OFR2 predicts that YZnSn₂ (space group P4/nmm) has a density of states within about 0.2 eV of the Fermi energy of 0.403 states/eV per atom.

TASK gives a neutral oxygen interstitial in BaIn₂O₄ (space group Fd3̄m) (28 atoms per supercell) a calculated width of the largest electronic gap close to EF of 3.093 eV and a calculated energy gap between occupied and unoccupied states of 3.093 eV. In the lab, undoped BaIn2O4 (monoclinic, P21/c) shows a band gap of 2.8 eV (powder, diffuse reflectance).

HSE06 gives the (101̄0) surface of KRhSe₂ (space group P3̄m1) (16.5-Å-thick slab) a VBM depth below vacuum of 3.8 eV.

r2SCAN predicts that tin on the titanium site in NiAs-type titanium monosulfide (1 in every 18 substituted) has a substitutional energy of 5.0 eV.

HSE06 predicts that the neutral nitrogen interstitial in YAg₂Si₂ (space group I4/mmm) (25 atoms per supercell) has a density of states within about 0.4 eV of the Fermi energy of 0.189 states/eV per atom.

HSE06 predicts that tungsten on the tantalum site (4-fold site) in Ta₁₀Ge₅Si (space group F222) (1 in every 20 substituted) has a substitutional energy of 1.1 eV.

PBEsol gives Ti3SnC (space group P4/mbm) a formation enthalpy of -0.7 eV atom⁻¹.

HSE06 gives the (111) surface of RhIn₂ (space group Fm3̄m) (3.6-Å-thick slab) (remark: doubtful: it includes the strain energy of another functional's geometry) a surface energy γ of 0.9 J/m².

r²SCAN0 gives Mg₂Zn₃S₅ (space group Imm2) a calculated width of the largest electronic gap close to EF of 4.701 eV and a calculated energy gap between occupied and unoccupied states of 4.701 eV.

PBEsol predicts that Ge substituting for Si in MgSnSi2O7 (space group C2) (1 in 6) has a calculated width of the largest electronic gap close to EF of 3.265 eV and a calculated energy gap between occupied and unoccupied states of 3.265 eV.

PET-MAD-S 1.6 (machine-learned potential) gives CdHg₂S₂Se (space group Cmc2₁) a Voigt–Reuss–Hill shear modulus of 14.10 GPa, a VRH-averaged elastic modulus E of 38.84 GPa, a VRH Poisson's ratio of 0.377, a polycrystalline longitudinal sound velocity of 3.257 km s⁻¹, a speed of sound (shear waves, polycrystal) of 1.448 km s⁻¹ and an elastic Debye temperature θD of 162.1 K.

PET-OMat-S+D3(BJ) (machine-learned potential) gives mercury on the cadmium site in Cd₂SnBr₆ (space group C2/m) (1 in every 8 substituted) a substitutional energy of 1.3 eV.